With r2SCAN, fully quasi-harmonic, we obtain for half-Heusler LiSbZn a mean linear thermal expansion at 300 K in the full quasi-harmonic approximation by r2SCAN of 19.6 10⁻⁶/K.
Calculations on Na2ZnTe2 in Ibam with an independent-particle absorption spectrum (r2SCAN+rVV10, shifted to HSE06's gap) yield an electronic permittivity by independent particles of 5.71, a spread of the onset of absorption between polarisations of 0.08 eV and a calculated height of the onset of absorption above the band gap of 0.61 eV.
Calculations on L12 NbZn<sub>3</sub> with DFT-r2SCAN yield a volume of 14.8 Å³/atom. When NbZn3 (Pm-3m) is measured, the volume is 15.22 Å³/atom (diffraction).
With r2SCAN+rVV10, we obtain for LiSe<sub>2</sub>Y in Cm a density of 4.59 g/cm³, an energy above competing phases of 17 meV/atom and a cohesive energy of 4.79 eV/atom.
Calculations on defect chalcopyrite Ga<sub>2</sub>Te<sub>4</sub>Zn (temperature: 300, bands: hse06, carriers: holes, doping: 19) with strained cells' stresses (r2SCAN) yield a longitudinal modulus, as AMSET was given it of 64 GPa.
Calculations on Te<sub>3</sub>Tl<sub>5</sub> in I4/mcm with r2SCAN+rVV10 yield a density of 8.82 g/cm³, an energy above competing phases of 35 meV/atom, a cohesive energy of 2.71 eV/atom and a states at Fermi level of 0.37 per eV per atom. Experiment gives it a density of 9.29 g/cm³ (Cr5B3 type, X-ray density, X-ray diffraction).
With DFT-HSE06, we obtain for KScS2 in R-3m a calculated band gap of 2.81 eV.
Calculations on CaGa<sub>2</sub>Pt<sub>2</sub> in I4/mmm with DFT-PBEsol yield a density of 10.11 g/cm³ and a states at Fermi level of 0.43 per eV per atom.
Calculations on BBeW in I4<sub>1</sub>md with DFT-PBEsol yield a net moment of 0.00 μB/atom.
With vdW-DF-cx, we obtain for NbS<sub>2</sub>Sb in P-6m2 a volume of 20.5 Å³/atom.
Calculations on F<sub>6</sub>MgNi in P312 (temperature: 300) with Boltzmann equation in r2SCAN+U yield a mean lattice thermal conductivity at 300 K by the Boltzmann equation in r2SCAN of 8.02 W/(m K).
Calculations on Li<sub>2</sub>Rb<sub>2</sub>Te<sub>4</sub>Zr in Ibam with DFT-r2SCAN yield a density of 4.04 g/cm³, an energy above competing phases of 5 meV/atom and a cohesive energy of 3.38 eV/atom.